When GeSiSe3 (No. 14) is calculated with HSE, the calculated minimum direct band gap is 2.36 eV and the calculated E_g^SOC is 2.33 eV.
When ScHf3 (No. 194) (NSP calculation) is calculated with r²SCAN, the E_f is 0.01 eV per atom.
We ran HSE on KAuO (No. 139) and found that its calculated minimum direct band gap is 3.04 eV.
We ran r²SCAN on a (0001) slab of Y4GaN3 (No. 194) (remark: on the Y side of (0001), next to Y) and found that its H2 dissociated-state energy with the fragments next to each other (r2SCAN meta-GGA) is -2.49 eV.
We ran r²SCAN on sodium metasilicate (No. 36) and found that its cell volume per atom is 12.7 A^3/atom. In experiments on Na2SiO3 (Cmc21), the volume is 12.58 Å³/atom (diffraction).
We ran r²SCAN on calcium tellurate (No. 13) and found that its net magnetization is 0.00 μB/atom.
We ran r²SCAN on rock-salt hafnium carbide and found that its bulk modulus B_0 is 246 GPa. In the lab, HfC (Fm-3m) shows a bulk modulus of 241 GPa (298 K).
We ran r²SCAN on the (110) surface of beta-B2O3 (Cmc21) and found that its surface energy γ is 0.63 J/m2. Experiment gives B2O3 (phase not stated) a mean surface energy of 0.096 J/m² (solid).